Computed values

## YPaO4 in I41/amd, +3% biaxial strain in the (001) plane
r2SCAN+D3(BJ) results
volume: 13.3 A^3/atom

## B2 AlNi in Pm$\bar{3}$m, at 8 GPa
r2SCAN results
volume: 11.2 A^3/atom
lab value: AlNi (Pm-3m) at ambient pressure: volume 11.96 Å³/atom (diffraction)

## Mo$_{3}$HfN$_{4}$ in C2/m, uniaxial strain ε = +1.2% along [100]
PBE results
volume: 10.6 A^3/atom

## cubic Co$_{3}$O$_{4}$
RPBE results
remark: doubtful
volume: 9.6 A^3/atom
lab value: volume 9.37 Å³/atom (diffraction)

## Sr2WO4 in I4/mmm, at 6 GPa
r2SCAN+rVV10 results
volume: 13.6 A^3/atom

## Ga$_{2}$InN$_{3}$ in P3m1, (0001) plane strained biaxially by +3%
GFN1-xTB (tight binding) results
volume: 14.8 A^3/atom

## ordered Sn$_{0.5}$Si$_{0.25}$Ge$_{0.25}$O$_{2}$ in Pmmn
rigid-ion Morse (force field) results
volume: 10.4 A^3/atom

## KI in Fm-3m, at 8 GPa
PBE results
volume: 33.0 A^3/atom
lab value: KI (Fm-3m) at ambient pressure: volume 44.09 Å³/atom (diffraction)

## ordered PbS$_{0.5}$Se$_{0.5}$ in R$\bar{3}$m
PBEsol results
volume: 26.9 A^3/atom

## Pt2GeSi in P21/m
optB86b-vdW results
volume: 16.0 A^3/atom

## Nb$_{5}$CN$_{4}$ in R$\bar{3}$m
PBEsol results
volume: 10.6 A^3/atom

## Hf$_{3}$TiC$_{3}$N in R3m, (0001) plane strained biaxially by +1%
MACE-MPA-0 (machine-learned potential) results
volume: 12.0 A^3/atom

## SnGeSiN$_{4}$ in Pm
PET-OMAD-S (machine-learned potential) results
volume: 13.0 A^3/atom

## Fe$_{2}$BiLaO$_{6}$ in R32
PBEsol results
volume: 11.2 A^3/atom

## SbVBr$_{8}$ in P2
PBE+D3(BJ) results
volume: 30.6 A^3/atom

## TiTa5Ru6 in P2/m, -2% biaxial strain in the (010) plane
r2SCAN results
volume: 15.2 A^3/atom

## Hf$_{4}$CN$_{2}$ in I$\bar{4}$m2, uniaxial strain ε = -1.5% along [110]
PBE results
volume: 13.6 A^3/atom

## rock-salt ZrN in Fm$\bar{3}$m
PBE results
volume: 12.2 A^3/atom
lab value: volume 11.99 Å³/atom (diffraction)

## CaCl2-type VO$_{2}$ in Pnnm
PET-OMat-S (machine-learned potential) results
remark: doubtful: it relaxed to a cell whose proportions differ from the given one's by over 8%
volume: 10.3 A^3/atom
lab value: VO2 (P21/c): volume 9.79 Å³/atom (diffraction)

## ordered InSe$_{0.75}$S$_{0.25}$ in P3m1
PET-MAD-S 1.6+D3(BJ) (machine-learned potential) results
volume: 28.6 A^3/atom

## half-Heusler BiMgLi in F$\bar{4}$3m
PET-OMat-S (machine-learned potential) results
volume: 26.7 A^3/atom

## TaSe$_{2}$ in P6$_{3}$/mmc
PBE+D3(BJ) results
volume: 21.5 A^3/atom
lab value: volume 21.58 Å³/atom (diffraction)

## Y$_{4}$O$_{3}$S$_{3}$ in P2/m
PBEsol results
volume: 18.1 A^3/atom

## rock-salt CsCl in Fm-3m
PET-OMAD-S (machine-learned potential) results
volume: 40.9 A^3/atom
lab value: volume 43.24 Å³/atom (diffraction)

## Ca2AsVO6 in I4/m
PET-OMat-S (machine-learned potential) results
volume: 11.2 A^3/atom

## WSnS4 in Pmma, +1% uniaxial strain along [010]
PBE+D3(BJ) results
volume: 19.9 A^3/atom

## ordered Ge$_{0.25}$Si$_{0.75}$ in P2$_{1}$/m
r2SCAN results
volume: 20.7 A^3/atom

## LaAgTa2O7 in I-4m2, -1% uniaxial strain along [110]
PET-MAD-S 1.6 (machine-learned potential) results
volume: 14.7 A^3/atom

## MoCr$_{3}$O$_{12}$ in P4
PBE results
volume: 14.5 A^3/atom

## NbP in P$\bar{6}$m2, (0001) plane strained biaxially by +1.5%
PET-OMAD-S (machine-learned potential) results
volume: 15.8 A^3/atom

## TiPS$_{3}$ in R$\bar{3}$
PBE+D3(BJ) results
volume: 18.1 A^3/atom

## Heusler SnMnNi$_{2}$ in Fm$\bar{3}$m
MACE-MPA-0 (machine-learned potential) results
volume: 14.0 A^3/atom
lab value: volume 13.91 Å³/atom (diffraction)